When orthorhombic Bi2Se3 is calculated with PBE+D3(BJ), the volume is 27.5 Å³ per atom. Experimentally, it has a volume of 28.11 Å³/atom (diffraction).
When KSbO3 [Pnma, No. 62] is calculated with PET-OMAD-S (machine-learned potential) (remark: doubtful), the volume is 12.6 Å³ per atom. In experiments on KSbO3 (R-3), the volume is 15.11 Å³/atom (diffraction).
We ran optB88-vdW on MgZnO2 [P-4m2] (+1.2% biaxial strain in the (001) plane) and found that its volume is 12.3 Å³ per atom.
We ran SevenNet-l3i5 (machine-learned potential) on ThTc2Si2 [I4/mmm] (-0.8% biaxial strain in the (001) plane) and found that its volume is 17.9 Å³ per atom.
We ran PBEsol on PdCo2 [I4/mcm] and found that its volume is 13.1 Å³ per atom.
We ran PBEsol+D3(BJ) on Cd4KP3 [R-3m, No. 166] (-3% equibiaxial strain in (0001)) and found that its volume is 21.8 Å³ per atom. Experiment gives unstrained Cd4KP3 (R-3m) a volume of 24.20 Å³/atom (200 K, diffraction).
We ran SevenNet-0 (machine-learned potential) on Li2TaNbO6 [R3] and found that its volume is 11.0 Å³ per atom.
We ran PBE+D3(BJ) on PtTaSe4 [P2/m, No. 10] and found that its volume is 21.7 Å³ per atom.
When Fe [Fm-3m, No. 225] is calculated with PET-OMat-S (machine-learned potential), the volume is 10.3 Å³ per atom. Experimentally, it has a volume of 11.58 Å³/atom (diffraction).
When Pb2SiC [P-6m2] is calculated with LDA, the volume is 24.1 Å³ per atom.
We ran PBEsol on ordered Cd0.5Hg0.5Te [P3m1, No. 156] (uniaxially strained by -0.5% along [11-20]) and found that its volume is 34.3 Å³ per atom.
We ran PET-MAD-S 1.6 (machine-learned potential) on VTiSiGe [Pm, No. 6] (-0.8% equibiaxial strain in (010)) and found that its volume is 14.3 Å³ per atom.
We ran PBE on SnCoS3 [R3c, No. 161] (spin-polarized, FM) and found that its volume is 18.4 Å³ per atom.
We ran GFN1-xTB (tight binding) on ordered Ge0.125Si0.875 [R3m, No. 160] (+1% equibiaxial strain in (0001)) and found that its volume is 22.6 Å³ per atom.
We ran PBEsol on TiSi [Fm-3m, No. 225] and found that its volume is 16.0 Å³ per atom.
We ran MACE-MPA-0 (machine-learned potential) on NbRuCuAl [Pmmm] (+2.4% biaxial strain in the (001) plane) (remark: doubtful: it relaxed to a cell whose proportions differ from the given one's by over 8%) and found that its volume is 15.0 Å³ per atom.
We ran PBEsol+D3(BJ) on BiSbSTe2 [R3m] (+2% biaxial strain in the (0001) plane) and found that its volume is 28.2 Å³ per atom.
We ran PBE on cubic CsSnBr3 [Pm-3m] (-2% uniaxial strain along [110]) and found that its volume is 41.1 Å³ per atom.
When TaRuBa2O6 [P4/mmm, No. 123] is calculated with LDA, the volume is 12.8 Å³ per atom.
We ran PBE on SnMn3C [Pm-3m, No. 221] and found that its volume is 11.8 Å³ per atom.
We ran PET-OMAD-S (machine-learned potential) on beta-brass (ZnCu) [Pm-3m, No. 221] (pressurized to 7.5 GPa) and found that its volume is 11.7 Å³ per atom. When ZnCu (Pm-3m) at ambient pressure is measured, the volume is 12.77 Å³/atom (diffraction).
When Sn2Cu3Ni3 [Pmm2, No. 25] (+0.5% equibiaxial strain in (001)) is calculated with PBE, the volume is 13.7 Å³ per atom.
When Bi5SbSe4Te5 [Cm, No. 8] (-2.4% equibiaxial strain in (001)) is calculated with GFN1-xTB (tight binding), the volume is 27.6 Å³ per atom.
When 2H-WSe2 (uniaxially strained by -1.5% along [0001]) is calculated with LDA, the volume is 19.3 Å³ per atom. In the lab, unstrained WSe2 (P63/mmc) shows a volume of 20.15 Å³/atom (diffraction).
When TiPbO3 [R3m, No. 160] is calculated with rev-vdW-DF2, the volume is 12.5 Å³ per atom. In the lab, TiPbO3 (P4mm) shows a volume of 12.66 Å³/atom (90 K, diffraction).
When ZrHfSr2O6 [Pmm2, No. 25] is calculated with SevenNet-0 (machine-learned potential), the volume is 14.6 Å³ per atom.
When TiZr2TaSi4 [Pmm2] is calculated with PBEsol, the volume is 16.5 Å³ per atom.
We ran PBE+D3(BJ) on ordered In0.25Ga0.75Te [P3m1, No. 156] and found that its volume is 31.0 Å³ per atom.
We ran PBE+D3(BJ) on GaAuF4 [Cmmm, No. 65] and found that its volume is 15.3 Å³ per atom.
We ran LDA on FeNiB2 [Amm2] (+1.2% uniaxial strain along [010]) and found that its volume is 7.6 Å³ per atom.
When W3TaSi8 [Pmmm, No. 47] (+1% equibiaxial strain in (001)) is calculated with SevenNet-l3i5 (machine-learned potential), the volume is 14.2 Å³ per atom.
We ran LDA on orthorhombic GeS2 [Fdd2, No. 43] and found that its volume is 23.8 Å³ per atom. Measurements on GeS2 (Fdd2) find a volume of 24.82 Å³/atom (diffraction).